DFT results

[HSE] BrCl2Cr in #12: calculated Eg (1L) = 3.62 eV
[r²SCAN] thorium gold silicide (ThAu2Si2) in #139, (101)-oriented surface, a half-occupied layer of Th termination above Au: E_surf = 1.15 J/m²
[HSE] Ag2Al2SSe3 in #5, (110)-oriented surface, Se termination above Al, from the bulk band edges: ionization potential = 6.58 eV
[r²SCAN] strontium calcium titanium oxide (SrCaTi2O6) in #26, (210)-oriented surface, O termination above O, O and SrCaTi2: E_surf = 1.26 J/m²
[r²SCAN] AlGeS3Tl in #11: volume per atom = 22.9 Å3/atom
[r²SCAN] TiO2 in P42/mnm, Ar migration by the interstitial mechanism, rutile, charge 0 (remark: In r2SCAN a form with the displaced host atom further from the guest, or the host further rearranged, lies up to 0.3 eV below the lowest compact form): [0 0 1] migration barrier = 0.91 eV, upper bound to the energy barrier for migration in three dimensions = 1.25 eV
[r2SCAN+rVV10] calcium bismuth telluride (Ca3Bi2Te6) in #166: E_exfol = 18.2 meV/Å², E_exfoliation = 28 meV atom⁻¹, single-layer ionisation potential = 5.79 eV
[r²SCAN] YV6Sn6 in P6/mmm, (0001) surface, ending in Sn over 3 V: electron work function = 4.92 eV
[r²SCAN] niobium molybdenum oxide (Nb15MoO41) in #5, (001)-oriented surface, O termination above O and Nb: electron work function = 8.52 eV
[HSE] cubic yttrium oxide in #206, Si at the Y position paired with Si at the Y position: complex binding energy (isolated defects minus complex) for EF at midgap = 0.68 eV
[HSE] normal spinel magnesium orthotitanate, (110)-oriented surface, a half-occupied layer of MgO2 termination above MgTiO2, from the bulk band edges: E_vac − E_CBM = 1.80 eV
[r²SCAN] rhombohedral perovskite LaNiO3: volume per atom = 11.3 Å3/atom [experimental value: volume 11.25 Å³/atom (diffraction)]
[r2SCAN with HSE06 band edges] wurtz-stannite AgCd2GaS4, Eu at the Cd position: no. of unpaired electrons for defect charge +1 = 6, no. of unpaired electrons for defect charge 0 = 7
[r²SCAN] strontium calcium gallium nitride (SrCaGa2N2) in #99, (001)-oriented surface, Sr termination above N: electron work function = 1.17 eV
[HSE] m-hafnium oxide, W at the Hf position paired with H at an interstitial site (remark: some electrons of W_Hf–H_i(-2) may be the host's own): complex binding energy (isolated defects minus complex) for W(Hf)⁻¹ + H(i)⁻¹ → (W(Hf)-H(i))⁻² = -0.02 eV
[r²SCAN] Bi2O2(SO4) in C2/c, neutral O vacancy, site 8f at 0.01 0.25 0.4, O-rich: formation energy of the unrelaxed defect = 3.15 eV, Δμ_tot = 0.0 μB
[r²SCAN] monoclinic zirconia in #14, Al at the Zr position paired with Mg at the Zr position: lowest energy found at a separation of 4.56 Å relative to the nearest-neighbor pair (charge state -3) = 0.07 eV
[r2SCAN+rVV10] C10H12CdN4O4 in P-1, self-trapped hole: trapping energy = 0.65 eV, trap level above the valence band edge = 1.80 eV, lattice distortion energy = 1.15 eV, barrier height for site-to-site hopping = 0.65 eV
[r2SCAN+rVV10] copper tin arsenide (CuSn2As3) in #9: minimum Cu–As interatomic distance = 2.35 angstrom, minimum Sn–As interatomic distance = 2.60 angstrom
[r2SCAN+rVV10] NbSSe in #164: M_tot (monolayer) = 0.87 μB per formula unit, single-layer thickness (outermost atoms, center to center) = 3.22 angstrom, relaxation strain of the exfoliated layer = 0.0 %, center-to-center distance between adjacent layers in the bulk = 6.26 angstrom, shortest interlayer contact = 3.49 angstrom
[r2SCAN+rVV10] ZrS3 (zirconium trisulfide) in #63, (010)-oriented surface, 2 S termination above Zr: E_surf = 0.14 J/m²
[r²SCAN] mercury zinc sulfide (Hg2ZnS3) in #36, (100)-oriented surface, HgS termination above ZnS: outward displacement of the outermost S atoms relative to the slab centre = 0.12 angstrom, outward displacement of the outermost Hg atoms relative to the slab centre = -0.46 angstrom
[r2SCAN+rVV10] Ho7PtI12 in R-3, (10-10) surface, ending in I over I, I, Ho, I, Ho, I, I, Ho and HoPt (remark: 4f levels left out): mean tensile surface stress (τ11 + τ22)/2 = 0.0 N/m
[HSE] Ag0.233Cu0.767GaO2 in #166, disordered solid solution: calculated VBM–CBM gap = 2.28 eV
[HSE] Cu2WO4 in P-1, (001) surface, ending in half a plane of Cu over CuO, from the bulk band edges: E_vac − E_CBM = 3.71 eV
[r2SCAN+rVV10 with HSE06 band edges] BaTeS3 in Pnma, interstitial Ba (remark: further charges may be stable): full width at half maximum of the emission band at room temperature for electron capture at charge +1 = 0.45 eV
[r²SCAN] YAg(CO3)2 in C2/c, (11-1) surface, ending in YCO2 over O: outward displacement of the outermost C atoms relative to the slab centre = 0.36 angstrom, outward displacement of the outermost Y atoms relative to the slab centre = -0.14 angstrom
[r2SCAN+rVV10] CsMgBr3 (cesium magnesium bromide) in #194, (11-20)-oriented surface, Br termination above CsMgBr: outward displacement of the outermost Br atoms relative to the slab centre = -0.04 angstrom
[HSE] zircon-type ZrSiO4, N at the O position paired with Y at the Zr position (remark: the host may rearrange around N_O–Y_Zr(+1)): metastable (+2/+1) defect level above the top of the valence band = 1.03 eV, metastable (+2/+1) defect level below the bottom of the conduction band = 5.43 eV
[r2SCAN with HSE06 band edges] RuPSe in P21/c, Ru vacancy (remark: further charges may be stable): no. of unpaired electrons for defect charge +1 = 1, no. of unpaired electrons for defect charge 0 = 2, no. of unpaired electrons for defect charge -1 = 1, no. of unpaired electrons for defect charge -2 = 0.00
[HSE] BF7Sn2 in #62, (101)-oriented surface, 2 F termination above B, from the bulk band edges: ionization potential = 7.60 eV
[HSE] strontium calcium bismuth iodide (SrCaBiI) in #166: calculated Eg (1L) = 2.46 eV